rock-salt InN (Fm-3m) by vdW-DF-C09 -> volume per atom 13 Å³ per atom [lab value: InN (P63mc): volume 15.39 Å³/atom (diffraction)]
Hf3Zr2N5 (R-3m) by PBE -> lowest optical phonon frequency at Γ (imaginary shown as negative) 83.20 1/cm
Cu2ZnSnS4 (I-42m) by HSEsol -> theoretical Eg^dir 1.090 eV
MgZnO2 (Cm), Cm atomic arrangement by HSE06 -> theoretical energy band gap 3.6 eV [lab value: Mg0.5Zn0.5O (alloy): band gap 4.5 eV (film)]